DFT results

PBEsol predicts that InAlPAs (Pmm2) (remark: doubtful) has a one-third of the trace of the high-frequency dielectric tensor of 10.65 and a long-wavelength index of refraction (isotropic average) of 3.264.
PBEsol predicts that monoclinic Fe₂Co₃Pd₄ (C2/m) has a density of states within about 0.2 eV of the Fermi energy of 0.927 states/eV per atom, a degree of spin polarisation around EF of -70.58 % and a largest single-site spin moment (m_max) of 2.948 μ_B.
PBEsol gives Ta3Nb3Pt2 (Pmm2) (remark: without LO-TO splitting) a highest phonon wavenumber at q = 0 (without LO–TO splitting) of 266 cm^-1.
PBEsol gives monoclinic RbIBr (Cm) a mean bond length between the Rb site and its 8 nearest neighbours of 3.639 Å.
HSE06 predicts that orthorhombic W₄Cr₃ReSn₄ (Amm2) has a density of states within about 0.4 eV of the Fermi energy of 0.351 states/eV per atom.
HSE06 gives cubic Rh (Fm3̄m) (+2% biaxial strain in the (110) plane) a calculated band gap of 0.0 eV. In experiments on unstrained Rh (Fm-3m), the band gap is 0 eV (a metal, no gap).
r2SCAN predicts that tetragonal Pd₁₂Ag₃Sn (P4/mmm) has a density of states within about 0.4 eV of the Fermi energy of 0.872 states/eV per atom.
MN15-L gives tetragonal Ac₂HfN₂S₂ (I4/mmm) (+3% uniaxial strain along [001], other dimensions held) (remark: doubtful) a harmonic mean of the directional hole effective masses of 0.380 m_e.
HSE06 predicts that CaBi3Fe3TiO12 (R3) has a formation enthalpy of -1.9 eV atom⁻¹.
GAM predicts that orthorhombic Ca₂Hf₂S₃O₃ (Fmm2) has a me* of 0.50 m_e.
PET-OMat-S (machine-learned potential) gives Cr3Hf2Ta3C8 (P2/m) (+1.5% uniaxial strain along [001]) an average volume per atom of 11 Å^3/atom.
r²SCAN+D3(BJ) gives C2N2Se4 (P21/c) a calculated band gap of 2.0 eV.
PBEsol+SOC gives Ba2CdOsO6 (Fm-3m) a magnetic moment per atom of 0.2 μB per atom.
AM05 gives L10 TiRh (+2% biaxial strain in the (001) plane, other dimensions held) a density of states within about 0.2 eV of the Fermi energy of 1.334 states/eV per atom and a mean Fermi velocity ⟨vF⟩ of 3.356 10⁵ m/s.
r²SCAN+rVV10 predicts that monoclinic Pb₃Sb₂O₈ (C2/m) has an a of 10.99 Å, a b of 6.464 Å, a lattice constant c of 7.973 Å, a crystal density of 7.943 g cm⁻³, a mean distance to the closest neighbouring atom of 2.028 Å and a conventional-cell β of 132.9 degrees. In the lab, Pb3Sb2O8 (monimolite, Fd-3m) shows a density of 6.58 g/cm³ (293 K).
r²SCAN+D3(BJ) predicts that trigonal Zr₂TiS₂Se₄ (P3m1) (+2% biaxial strain in the (0001) plane) has a lattice strain perpendicular to the (0001) planes of -0.960 %.
r2SCAN gives triclinic Sr₃Au₂Sn₃Pb (P1) (P1 order with 50% unlike pairs) (remark: doubtful: this method may have relaxed the cell to another structure than the given one) an average volume per atom of 30 Å^3/atom.
TASK predicts that triclinic C₄H₈N₁₀O₈ (P1̄) (at 4.5 GPa) (remark: doubtful) has a me* of 4.27 m_e.
r²SCAN+D3(BJ) predicts that C6H16O14 (P-1) has an average volume per atom of 7 Å^3/atom. When it is measured, the volume is 7.50 Å³/atom (295 K, diffraction).
PBEsol predicts that cubic LiBa₄Bi₃O₁₂ (Im3̄m) (-2% uniaxial strain along [111]) has an average volume per atom of 15 Å^3/atom.
vdW-DF2 predicts that monoclinic Mg₂Ta₃O₈ (C2/m) (remark: doubtful: it includes the strain energy of another functional's geometry) has a formation enthalpy of -2.9 eV atom⁻¹.
LDA gives C4H8N2O4 (C2/m) (at 4 GPa) an average volume per atom of 8 Å^3/atom. In the lab, C4H8N2O4 (C2/m) at ambient pressure shows a volume of 9.35 Å³/atom (diffraction).
MACE-MPA-0 (machine-learned potential) gives orthorhombic Ti₂Ni₃ (Cmcm) (+2% uniaxial strain along [100]) an average volume per atom of 13 Å^3/atom.
HISS predicts that monoclinic PbGe₃SSe₃ (Cm) has a calculated band gap of 0.8 eV.